{"formula": "cubic Hf-Pd-Ag-Al compound HfPdAgAl", "sg": "#216", "xc": "SCAN", "volume [Å^3/atom]": 17}
{"formula": "monoclinic Ti-Pd-Au compound TiPdAu₆", "sg": "#12", "case": "uniaxial strain ε = +1% along [100]", "xc": "SevenNet-0 (machine-learned potential)", "volume [Å^3/atom]": 17}
{"formula": "hexagonal Mo-Au compound MoAu₇", "sg": "#187", "xc": "HSE12s", "volume [Å^3/atom]": 17}
{"formula": "orthorhombic LiAgScAlSe₄", "sg": "#40", "xc": "PET-MAD-S 1.6 (machine-learned potential)", "volume [Å^3/atom]": 26}
{"formula": "Mg2AgAu3Zn10", "sg": "Cm", "xc": "r2SCAN meta-GGA", "volume [Å^3/atom]": 16}
{"formula": "tetragonal Al-Ni compound Al₃Ni₄", "sg": "#139", "xc": "DFT (PBEsol)", "volume [Å^3/atom]": 12}
{"formula": "tetragonal scandium rhodium copper boride (ScRh₂CuB)", "sg": "#123", "xc": "r2SCAN meta-GGA", "volume [Å^3/atom]": 14}
{"formula": "rhombohedral hafnium tantalum selenide (Hf₃TaSe₈)", "sg": "#166", "xc": "rev-vdW-DF2", "volume [Å^3/atom]": 25}
{"formula": "orthorhombic barium gallium selenide (Ba₂GaSe)", "sg": "#63", "xc": "DFT (PBEsol)", "volume [Å^3/atom]": 36}
{"formula": "K6Na6BiSb3", "sg": "Cm", "xc": "r2SCAN meta-GGA", "volume [Å^3/atom]": 36}
{"formula": "rhombohedral gallium phosphide (Ga₁₃P₂)", "sg": "#166", "xc": "r2SCAN meta-GGA", "volume [Å^3/atom]": 23}
{"formula": "rhombohedral ordered Sn₀.₅Ge₀.₅Se", "sg": "#166", "case": "uniaxial strain ε = +3% along [11-20]", "xc": "mBEEF", "volume [Å^3/atom]": 25}
{"formula": "rhombohedral platinum lead hydride (PtPbH₆)", "sg": "#166", "xc": "r2SCAN meta-GGA", "volume [Å^3/atom]": 10}
{"formula": "rhombohedral barium scandium oxide (Ba₃Sc₄O₉)", "sg": "#148", "case": "under biaxial strain of -3% in the (0001) plane", "xc": "DFT (PBEsol)", "volume [Å^3/atom]": 14}
{"formula": "rhombohedral La-Lu-Ni compound La₂LuNi₉", "sg": "#166", "xc": "DFT (PBEsol)", "volume [Å^3/atom]": 14}
{"formula": "tetragonal uranium palladium silicide (UPd₂Si₂)", "sg": "#139", "case": "under biaxial strain of +2.4% in the (001) plane", "xc": "DFT-LDA", "volume [Å^3/atom]": 16, "measured": "unstrained UPd2Si2 (I4/mmm): volume 17.67 Å³/atom (diffraction)"}